Computed values

| compound | symmetry | method | bulk elastic modulus [GPa] | measured |
|---|---|---|---|---|
| wolframite-type WMgO4 | - | RPBE | 117 | bulk modulus 160 GPa (wolframite, powder, high-pressure x-ray diffraction) |
| Cs | Im-3m | r²SCAN, Reuss's bound at 300 K | 2 | bulk modulus 2 GPa (298 K, isothermal) |
| fluorite UO2 | - | revPBE+D3 | 204 | bulk modulus 213 GPa (ceramic, 298 K, extrapolated to zero porosity) |
| calcite-type MnCO3 | - | PBE+U, Reuss's bound, as under hydrostatic pressure | 90 | bulk modulus 107 GPa (calcite structure, powder, 300 K, high-pressure energy-dispersive XRD) |